Calculations on Al2Co3Nb (P4/mmm) with HSEsol yield an electronic density of states near the Fermi level (within about 0.2 eV) of 0.305 states/eV per atom, a GH of 133.5 GPa, an E_VRH of 334.7 GPa, an elastic stiffness c11 of 396.4 GPa, an elastic stiffness c12 of 142.3 GPa and an elastic stiffness c13 of 143.4 GPa.
Calculations on LaNiO4 (P-1) with hybrid DFT (HSE06) (remark: doubtful) yield a computed energy band gap of 2.20 eV.
Calculations on Ru (+1.5% uniaxial strain parallel to [0001]) with DFT (r2SCAN) yield a cell volume per atom of 13.6 Å³/atom. As measured, unstrained Ru (P63/mmc) has a volume of 13.55 Å³/atom (diffraction).
Calculations on TaRuGe (P-6m2) with hybrid DFT (HSE06) yield a θD from the mean sound velocity of 375.7 K.
With DFT (r2SCAN), we obtain for Cd2Rb2S4Sr (C2/m) a cell volume per atom of 29.0 Å³/atom.
With hybrid DFT (HSE06), we obtain for ordered In0.5Al0.5P0.5Sb0.5 (P2221) a min. optical phonon freq. at Γ (imag. as negative) of 53.93 cm⁻¹.
With DFT-PBEsol, we obtain for O3Sb2 (P-421c) a min. optical phonon freq. at Γ (imag. as negative) of 23.64 cm⁻¹, a one-third of the trace of the high-frequency dielectric tensor of 6.259, a polarization-averaged long-wavelength refractive index of 2.502 and a signed birefringence (nε − nω) of 0.099. When O3Sb2 (cubic, Fd-3m) is measured, the refractive index is 2.09 (powder, at 589 nm, average index). When O3Sb2 (valentinite, Pccn) is measured, the size of the birefringence is 0.17 (single crystal).
With hybrid DFT (HSE06), we obtain for MoPtTe4 (P-3m1) (remark: doubtful: it includes the strain energy of another functional's geometry) a formation energy from the elements of -0.31 eV per atom.